Computed values

compound  symmetry  system  experiment  functional  remark  result
La<sub>3</sub>Y<sub>2</sub>Al<sub>3</sub>O<sub>12</sub>  #230  -  -  DFT-r2SCAN  -  bulk modulus K 147 GPa
norbergite-type Al<sub>3</sub>BO<sub>6</sub>  -  chlorine at an interstitial site  -  the study of a defect (r²SCAN, against HSE06's band edges)  -  defect formation energy at mid-gap under the most favorable growth conditions 8.29 eV; Cl_i formation energy (E<sub>F</sub> at midgap, elemental Cl reference) 7.09 eV
CaNiVO<sub>5</sub>  #15  -  -  r²SCAN+U  -  crystallographic density D<sub>x</sub> 4.02 g/cm³; formation energy ΔE<sub>cp</sub> relative to the most competing phases 67 meV atom⁻¹; Fermi-level density of states 0.07 per eV per atom
PtAg3  P63/mmc  -  -  DFT-r2SCAN  -  crystallographic density D<sub>x</sub> 12.91 g/cm³; formation energy ΔE<sub>cp</sub> relative to the most competing phases 41 meV atom⁻¹; cohesive energy of the solid 3.58 eV/atom; Fermi-level density of states 0.28 per eV per atom
AlCrV<sub>2</sub>O<sub>6</sub>  #73  -  -  DFT-HSE06  -  calculated minimum vertical gap between the valence and conduction bands 2.82 eV; crystallographic density D<sub>x</sub> 4.69 g/cm³; formation energy ΔE<sub>cp</sub> relative to the most competing phases 15 meV atom⁻¹
scrutinyite-type tin(IV) oxide  -  -  SnO2 (Pbcn): band gap 3.74 eV (film, optical transmission)  DFT-r2SCAN  -  calculated bandgap energy 2.0 eV
Ti<sub>4</sub>Hg<sub>4</sub>C<sub>3</sub>  #164  nonmagnetic calculation  -  DFT-r2SCAN  -  crystallographic density D<sub>x</sub> 10.27 g/cm³; cohesive energy of the solid 4.55 eV/atom; Fermi-level density of states 0.349 per eV per atom
rhombohedral BaO2Y  R-3m  -  -  a learned potential, on a structure that the potential relaxed and DFT didn't  -  MLIP-relaxed volume (no DFT relaxation) 16.59 Å^3/atom; MLIP formation energy (MLIP-relaxed structure, no DFT relaxation) -3.111 eV/atom; ML-potential decomposition energy (negative if stable, structure relaxed by the potential and not by DFT) 134 meV atom⁻¹
CdI2-type silicon(IV) sulfide  -  (0001) slab  -  r²SCAN+rVV10  -  ionization potential (IP) 6.8 eV
CaAl<sub>3</sub>  #194  (0001) slab  -  DFT-r2SCAN  -  specific surface energy 0.9 J/m2
Co3ZnGe4  R-3m  -  -  DFT-r2SCAN  -  total magnetic moment per atom 0.0 Bohr magnetons per atom
Na<sub>3</sub>Zn<sub>2</sub>SbO<sub>6</sub>  #12  -  -  DFT-r2SCAN  -  calculated bandgap energy 2.8 eV
MnNiP  Pnma  -  -  DFT-r2SCAN  -  calculated bandgap energy 0.0 eV
Se<sub>8</sub>S  #5  -  -  r²SCAN+rVV10  -  crystallographic density D<sub>x</sub> 4.61 g/cm³; formation energy ΔE<sub>cp</sub> relative to the most competing phases 12 meV atom⁻¹; cohesive energy of the solid 2.73 eV/atom
bcc elemental tantalum  -  (110) slab  -  RPBE  on (110)  DFT-RPBE N<sub>2</sub> dissociation barrier starting from the gas-phase molecule 0.09 eV; dissociation barrier of adsorbed N<sub>2</sub> (RPBE) 0.75 eV; E<sub>ads</sub>(dissociated N<sub>2</sub>, adjacent fragments, RPBE) -3.77 eV
Ni9Al6Si10  Imm2  neutral Ni vacancy  -  DFT-PBEsol  -  change in net spin moment caused by a single vacancy 0.00 μ_B
Sb<sub>4</sub>Se<sub>3</sub>S<sub>3</sub>  #26  -  -  r²SCAN+rVV10  -  crystallographic density D<sub>x</sub> 5.26 g/cm³; formation energy ΔE<sub>cp</sub> relative to the most competing phases 7 meV atom⁻¹; cohesive energy of the solid 3.15 eV/atom
CuBeGa2Si3BN8  Pc  -  -  DFT-HSE06  -  volume per atom 9 Å^3/atom
BaSrScGaSnO<sub>3</sub>  #57  -  -  DFT-r2SCAN  -  crystallographic density D<sub>x</sub> 5.46 g/cm³; formation energy ΔE<sub>cp</sub> relative to the most competing phases 55 meV atom⁻¹; cohesive energy of the solid 5.24 eV/atom; Fermi-level density of states 0.05 per eV per atom
Sr<sub>32</sub>PbGe<sub>7</sub>N<sub>32</sub>  #5  -  -  r²SCANh  -  total magnetic moment per atom 0.0 Bohr magnetons per atom
Tl<sub>16</sub>SrLa<sub>15</sub>Ti<sub>15</sub>VO<sub>64</sub>  #99  -  -  r²SCAN+U+rVV10  -  crystallographic density D<sub>x</sub> 7.23 g/cm³; formation energy ΔE<sub>cp</sub> relative to the most competing phases 39 meV atom⁻¹
Sr<sub>2</sub>PdO<sub>3</sub>  #71  -  -  an optimally tuned hybrid (PBE-based)  -  tuned fraction of short-range exact exchange 22.1 %; position variance ⟨r²⟩ − ⟨r⟩² of the tuning Wannier function 1.33 Å²
Gd<sub>2</sub>YO<sub>3</sub>ClF<sub>2</sub>  #164  -  -  r²SCAN+rVV10  -  formation energy -4.0 eV/atom
Sr<sub>6</sub>Cr<sub>2</sub>Ge<sub>3</sub>WO<sub>18</sub>  #164  -  -  DFT-r2SCAN  -  formation energy -2.7 eV/atom
La2RuCu2  Cmcm  -  -  DFT-r2SCAN  -  total magnetic moment per atom 0.0 Bohr magnetons per atom
Ba<sub>7</sub>Ta<sub>6</sub>O<sub>21</sub>  #12  (001) slab, slab: large  -  RPBE  -  DFT-RPBE adsorption energy E<sub>ads</sub> of H -0.27 eV
PtTlPb  F-43m  (211) surface  -  r²SCAN+rVV10  -  specific surface energy 0.8 J/m2
LiGdZn<sub>6</sub>Ni<sub>8</sub>(CN)<sub>32</sub>  #16  -  -  DFT-r2SCAN  -  volume per atom 16 Å^3/atom
Sr<sub>5</sub>Nb<sub>2</sub>O<sub>10</sub>  #4  -  -  r²SCAN+rVV10  -  volume per atom 15 Å^3/atom
ZrAl<sub>4</sub>C<sub>4</sub>  #164  -  -  DFT-HSE06  -  total magnetic moment per atom 0.0 Bohr magnetons per atom
NbCo<sub>5</sub>  #123  -  -  DFT-r2SCAN  -  crystallographic density D<sub>x</sub> 9.24 g/cm³; formation energy ΔE<sub>cp</sub> relative to the most competing phases 52 meV atom⁻¹; cohesive energy of the solid 5.00 eV/atom; Fermi-level density of states 0.51 per eV per atom
A15 Ti3Ir  Pm-3n  interstitial O  -  DFT-r2SCAN  -  E<sub>b</sub> of one added O atom 3.67 eV; change in cell volume induced by one extra oxygen atom 9.8 Å³; change in total magnetic moment of the cell on adding one O atom -3.2 μ_B